First-principles data

Crystal & Symmetry & lab value & Functional & Volume [Å³ per atom] \\
\hline
orthorhombic GeSi$_4$C & Imm2 & - & PET-OMAD-S (machine-learned potential) & 16.9 \\
rocksalt caesium chloride & - & volume = 43.24 Å³/atom (diffraction) & GGA-PBEsol & 40.8 \\
orthorhombic GeSi$_3$O$_8$ & Pmmm & - & SevenNet-0 (machine-learned potential) & 8.5 \\
tetragonal BiSi$_2$NbO$_8$ & I-4m2 & - & MACE-MPA-0 (machine-learned potential) & 12.0 \\
rhombohedral CuInGe$_2$O$_6$ & R3 & - & GGA-PBE & 11.3 \\
cubic PtInGa & F-43m & - & PET-OMat-S (machine-learned potential) & 20.6 \\
rhombohedral NaLiTaNbO$_6$ & R3 & - & GGA-PBEsol & 12.0 \\
C & Fmmm & volume = 8.74 Å³/atom (diffraction) & rev-vdW-DF2 & 8.8 \\
rhombohedral WMoB$_4$ & R3m & - & GGA-PBEsol & 9.0 \\
rhombohedral CaAlBSnO$_6$ & R3 & - & GGA-PBEsol & 11.8 \\
Ag2BrCl & P4/mmm & - & PET-OMAD-S+D3(BJ) (machine-learned potential) & 20.6 \\
monoclinic AlSe (aluminium monoselenide) & C2/m & - & r²SCAN+D3(BJ) & 26.2 \\
InGaAl₂O₆ & R3, #146 & - & r²SCAN & 10.3 \\
cubic YHo$_3$N$_4$ & Pm-3m & - & PET-OMat-S (machine-learned potential) & 14.6 \\
Li4H8O4Br3Cl & Pm & - & SevenNet-0 (machine-learned potential) & 12.7 \\
InScO3 & R3c & - & MACE-MPA-0 (machine-learned potential) & 12.6 \\
rhombohedral ZnSnO$_3$ (zinc tin trioxide) & R32 & - & LDA & 11.2 \\
trigonal Te & P3121 & volume = 34.00 Å³/atom (diffraction) & GGA-PBE & 34.7 \\
monoclinic In$_2$GaAlO$_6$ & Cm & - & SevenNet-0 (machine-learned potential) & 12.3 \\
rhombohedral ZnSiPAs & R3m & - & PET-OMat-S (machine-learned potential) & 21.1 \\
monoclinic NiCu$_6$ & C2/m & - & r²SCAN & 11.3 \\
orthorhombic SiGe & Ama2 & - & GGA-PBE & 22.0 \\
trigonal TaV$_3$Zr$_4$C$_4$N$_4$ & P3m1 & - & GGA-PBEsol & 10.9 \\
monoclinic ZrSiO$_4$ (zirconium(IV) silicate) & P2 & ZrSiO4 (I41/amd): volume = 10.94 Å³/atom (diffraction) & PBE+U & 17.4 \\
rhombohedral TiTaC$_2$ & R-3m & - & GGA-PBEsol & 10.5 \\
trigonal B$_2$NAs & P3m1 & - & LDA & 9.5 \\
Ti3GeO8 & C2/m & - & GGA-PBEsol & 10.1 \\
kieserite-type MgH$_2$SeO$_5$ & - & - & MACE-MPA-0 (machine-learned potential) & 11.3 \\
tetragonal Ta$_2$SiC & P4/mmm & - & PET-OMat-S (machine-learned potential) & 14.1 \\
HfSiS & P4/nmm & volume = 16.52 Å³/atom (diffraction) & GGA-PBEsol & 16.2 \\
omega-phase titanium & - & Ti (P63/mmc): volume = 17.66 Å³/atom (diffraction) & PW91 & 17.2 \\
triclinic Ge$_2$Se$_3$S & P1 & - & GGA-PBEsol & 28.0 \\